When Fe3Al5 (space group P4/mmm) is calculated with LDA, the V/N is 12.0 Å3/atom. When Al2InZr (space group P4/mmm) is calculated with LDA, the V/N is 18.0 Å3/atom. We ran r²SCAN on Co (cobalt metal) (space group Pm-3n) and found that its V/N is 10.9 Å3/atom. Measurements on Co (Fm-3m) find a volume of 11.13 Å³/atom (diffraction). We ran BEEF-vdW on La8P2Te4SeS (space group C2/m) and found that its V/N is 31.0 Å3/atom. We ran r²SCAN on ordered Sn0.1Ge0.3Si0.6 (space group Imm2) and found that its V/N is 22.1 Å3/atom. We ran r2SCAN+SOC on Hf3Ga2 (space group P4/mbm) and found that its V/N is 19.1 Å3/atom. When MgLi2SiS4 (space group C2) is calculated with PBEsol+D3, the V/N is 19.6 Å3/atom. We ran r2SCAN+SOC on ZnSnSb2 (space group I-42d) (-1.5% uniaxial strain along [100]) and found that its V/N is 31.4 Å3/atom. When Co4AsP3Se4 (space group Cm) is calculated with PET-MAD-S 1.6 (machine-learned potential), the V/N is 15.3 Å3/atom. We ran PET-MAD-S 1.6 (machine-learned potential) on CdPb3Se4 (space group P4/mmm) (-1.5% [110] uniaxial strain) and found that its V/N is 27.8 Å3/atom. When InCdRbCl6 (space group P312) is calculated with PET-MAD-S 1.6+D3(BJ) (machine-learned potential), the V/N is 30.7 Å3/atom. When CO2 (carbon dioxide) (space group Cmce) is calculated with LDA, the V/N is 12.4 Å3/atom. Measurements on CO2 (Pa-3) find a volume of 14.82 Å³/atom (150 K, diffraction).